- C<sub>5</sub>H<sub>9</sub>NSe<sub>3</sub>S in No. 1: PBEsol+D3(BJ) computed electronic band gap 1.50 eV
- ordered Cd<sub>0.8</sub>Zn<sub>0.2</sub>Se in No. 82: HSE06 computed electronic band gap 1.62 eV
- ordered Tl<sub>2</sub>CTe<sub>2.5</sub>Se<sub>0.5</sub> in No. 5: HSE06 computed electronic band gap 1.16 eV
- HfGaS<sub>2</sub> in No. 166: WC computed electronic band gap 0.00 eV
- CaMn2P2 in I4/mmm, +1% biaxial strain in the (001) plane, other dimensions held: PBEsol computed electronic band gap 0.00 eV
- KIrTe<sub>2</sub> in No. 166: HSE06 computed electronic band gap 1.52 eV
- HgCd<sub>6</sub>Te<sub>7</sub> in No. 119: optB88-vdW computed electronic band gap 0.39 eV
- MnIr<sub>2</sub>Al<sub>3</sub> in No. 123, -3.6% biaxial strain in the (110) plane, other dimensions held: optB86b-vdW computed electronic band gap 0.00 eV
- Cl in No. 64, +1.5% uniaxial strain along [100]: HSE06+D3 (remark: doubtful: the cell may not be fully relaxed) computed electronic band gap 4.37 eV
- monoclinic InTaO<sub>4</sub>, +1% biaxial strain in the (010) plane: WC computed electronic band gap 3.51 eV
- Tl<sub>3</sub>Bi<sub>3</sub>Te<sub>5</sub>Se in No. 8: HISS computed electronic band gap 1.00 eV
- Ti5NbCu6 in Immm, on the lattice of Ti5NbIr6: vdW-DF-cx computed electronic band gap 0.00 eV
- NiPtPd<sub>4</sub>Au<sub>2</sub> in No. 139: PBEsol computed electronic band gap 0.00 eV
- ZnSiP2 in Aem2, on the lattice of ZnGeP2: GW (G₀W₀@PBEsol) computed electronic band gap 0.88 eV [measured: unstrained ZnSiP2 (chalcopyrite, I-42d): band gap 2.17 eV]
- PdNi<sub>2</sub>Zn in No. 123: AM05 computed electronic band gap 0.00 eV
- LaPbO<sub>2</sub>Br in No. 107: revTPSS computed electronic band gap 2.92 eV
- Rb in No. 141: vdW-DF computed electronic band gap 0.00 eV [measured: Rb (Im-3m): band gap 0 eV (a metal, no gap)]
- Mn<sub>2</sub>FePd<sub>6</sub> in No. 69, +3% shear strain between [100] and [010]: PBEsol (remark: not the ground state) computed electronic band gap 0.00 eV
- Nb3TeSe5 in Cm: HSE06+D3(BJ) computed electronic band gap 0.00 eV
- cubic TiS2 in Fd-3m, -0.8% uniaxial strain along [001]: HSE06 computed electronic band gap 0.23 eV [measured: unstrained TiS2 (CdI2 type, P-3m1): band gap 0.3 eV (single crystal)]
- Co<sub>3</sub>Si in No. 194, +1.5% uniaxial strain along [1-100]: PBEsol+DMFT computed electronic band gap 0.00 eV [measured: unstrained Co3Si (phase not stated): band gap 0 eV (metallic, no gap)]
- PtAu<sub>2</sub>AgIn<sub>2</sub> in No. 160, at 1.5 GPa: HSE06 computed electronic band gap 0.00 eV
- KRuBi<sub>2</sub>O<sub>6</sub> in No. 146, -3.6% biaxial strain in the (0001) plane: PBEsol computed electronic band gap 0.00 eV
- HfTaCoSi<sub>2</sub> in No. 119: HSE06 computed electronic band gap 0.00 eV
- Mg<sub>2</sub>ZnO<sub>3</sub> in No. 139, -1% biaxial strain in the (100) plane: HSE06@PBE computed electronic band gap 4.44 eV
- Mo in No. 227: HSE12 computed electronic band gap 0.00 eV [measured: Mo (phase not stated): band gap 0 eV (a metal, no gap)]
- TiSn<sub>2</sub> in No. 70, on the lattice of MoSn2: LDA computed electronic band gap 0.00 eV
- Ca<sub>2</sub>ScTaO<sub>6</sub> in No. 123: HSE03 computed electronic band gap 2.99 eV
- ordered Mo<sub>0.25</sub>W<sub>0.75</sub>Te<sub>2</sub> in No. 44, +1% biaxial strain in the (010) plane: LDA computed electronic band gap 0.72 eV
- Ti<sub>4</sub>CoAg<sub>3</sub> in No. 123: HSE06 computed electronic band gap 0.00 eV
- LaZnGa in No. 46: HSE06 computed electronic band gap 0.00 eV
- Co<sub>5</sub>Al<sub>4</sub>Si in No. 123: HSE06 computed electronic band gap 0.00 eV